Calculated properties

## K2Se (#62)
r2SCAN+rVV10 results
computed VBM–CBM gap: 2.5 eV

## CsSnSe3 (P-1)
r2SCAN+rVV10 results
shear modulus: 8 GPa
Young's modulus E: 21 GPa

## Y3Ni4Ga4 (#71)
r2SCAN results
computed VBM–CBM gap: 0.0 eV

## PbSb2O6 (#162)
HSE06 results
average volume per atom: 15 Å³/atom
measured: volume 14.49 Å³/atom (diffraction)

## Th2Al(101) (#140)
r2SCAN results
E_vac − EF: 3.1 eV

## RbV3O8 (P21/m)
DD-RSH-CAM with spin-orbit coupling results
computed lowest direct band-to-band transition energy minus band gap in DD-RSH-CAM: 0.17 eV

## AgHgO2 (P-1), neutral O vacancy
r2SCAN results
vacancy-induced change in total magnetic moment: 0.00 μB

## CsScW2O8 (P-3m1)
HSE06 results
computed VBM–CBM gap: 5.8 eV

## BaBi2O4 (#12), Sn-for-Bi substitution
the study of a defect in HSE06 (with r2SCAN+rVV10's lattice and size correction) results
donor ionisation energy EC − ED calculated with HSE06: 1.60 eV
acceptor transition level of the defect above the valence band maximum (HSE06): 2.18 eV
HSE06 energy separation between the deepest defect level and the nearest band edge: 1.60 eV

## CaCoGe2O6 (C2/c)
a search for hops corrected in HSE06 (with a learned potential, which alone relaxed some or all structures) results
lowest barrier to long-range interstitial Cu migration with the HSE06 hybrid functional: 0.487 eV

## HfSnO4 (#13), neutral Sn vacancy, in the tin-rich limit
r2SCAN results
formation energy: 11.6 eV

## Rb2Ca(CO3)2 (#166)
r2SCAN results
computed VBM–CBM gap: 5.2 eV

## BaMgPF (#129)
r2SCAN results
average volume per atom: 22 Å³/atom

## Sc2Co3Ge5 (#36)
r2SCAN results
magnetic moment per atom: 0.0 Bohr magnetons per atom

## ZrNbC2(10-14) (#166)
RPA, on RPBE's structures results
RPA adsorption energy of CO: -0.09 eV

## LaAu3Zn2 (#191)
r2SCAN results
shear modulus: 37 GPa
Young's modulus E: 100 GPa

## In5Sn2Bi5 (#12)
RPBE results
remark: relaxed again to a volume 9% larger than its try's
E_ads of CO (RPBE): 0.00 eV

## AsTeS2 (#1)
vdW-DF3-opt2 results
average volume per atom: 27 Å³/atom

## Sc6Rh7Al16(110) (#225)
r2SCAN+rVV10 results
surface energy γ: 1.9 J m⁻²

## AgCuHgSiSe4 (#7)
r2SCAN+rVV10 results
average volume per atom: 24 Å³/atom

## KNaGdNbO5 (P4/nmm), (101) surface
r2SCAN results
surface energy γ: 0.6 J m⁻²

## Ba3V2O7 (I4/mmm)
r2SCAN results
D_calc: 6.29 g/cm^3
decomposition energy (negative if stable): 56 meV per atom
cohesive energy (E_coh): 5.90 eV/atom

## LiSn2P3 (#36)
r2SCAN results
D_calc: 3.82 g/cm^3
cohesive energy (E_coh): 3.26 eV/atom

## NaAcS2(001) (#141)
r2SCAN results
surface energy γ: 0.4 J m⁻²

## Al5As3Se3 (#25)
r2SCAN results
compression modulus: 53 GPa

## tetragonal TlInSe2
HSE06 results
computed smallest direct gap: 1.11 eV
computed band gap with SOC: 0.90 eV
measured: smallest direct gap 1.36 eV (TlSe type, single crystal, forbidden direct transition, extrapolated to zero pressure, optical absorption), band gap 1.2 eV (indirect)

## Cu2MgSiSe4 (#82)
r2SCAN+rVV10 results
hydrogenic donor ionization energy ED: 27.7 meV
effective Bohr radius of a hydrogenic donor: 28.3 Å
static relative permittivity εr screening a point charge: 9.2

## Ba8Sr8Ca7ZnMo8O48 (#216)
HSE06 results
computed band gap with SOC: 3.40 eV

## YMg3Ru (#62)
r2SCAN results
magnetic moment per atom: 0.0 Bohr magnetons per atom

## RbNaS (#129)
r2SCAN+rVV10 results
shear modulus: 13 GPa
Young's modulus E: 34 GPa

## Sc6In2O(100) (#225)
RPBE results
remark: on the Sc4O side of (100), next to Sc
Ea(NH3(g) dissociative adsorption, RPBE): 0.09 eV
dissociation barrier of adsorbed NH3 (RPBE): 0.76 eV
ETS for NH3 dissociation in RPBE: 0.086 eV
RPBE dissociative adsorption energy of NH3 (adjacent fragments): -2.39 eV

## Au3Ga(NO2)4(NO3)16 (P-1)
HSE06+D3 results
formation energy: -0.2 eV/atom